{"compound": "wurtz-stannite AgCd2GaS4", "system": "biaxial ε_∥ = -3%, (001) plane", "method": "GLLB-SC", "theoretical energy gap [eV]": 2.26, "observed": "unstrained AgCd2GaS4 (Pmn21): band gap = 2.28 eV (single crystal, 297 K, optical absorption edge)"}
{"compound": "coesite (SiO2)", "space_group": "C2/c", "system": "-1% biaxial strain in the (100) plane", "method": "HSE", "theoretical energy gap [eV]": 7.70, "observed": "unstrained SiO2 (quartz, P3121): band gap = 9.0 eV (approximate)"}
{"compound": "Ag2CaCl4", "space_group": "C2/m", "system": "using the Ag2CaBr4 cell parameters", "method": "DD-r²SCANH", "theoretical energy gap [eV]": 5.38}
{"compound": "Co3CuAl4", "space_group": "P3m1", "method": "PBEsol+SOC", "theoretical energy gap [eV]": 0.00}
{"compound": "CdSnGeO5", "space_group": "C2/c", "method": "HSE", "theoretical energy gap [eV]": 3.42}
{"compound": "PtAlNi", "space_group": "P3m1", "method": "r²SCAN+rVV10", "theoretical energy gap [eV]": 0.00}
{"compound": "indium antimonide", "space_group": "P-6m2", "system": "using the InBi cell parameters", "method": "TPSS", "theoretical energy gap [eV]": 0.00, "observed": "unstrained InSb (sphalerite, F-43m): band gap = 0.18 eV (at Γ)"}
{"compound": "La2Cu2Au3", "space_group": "C2/m", "system": "at p = 2 GPa", "method": "GGA-PBEsol", "theoretical energy gap [eV]": 0.00}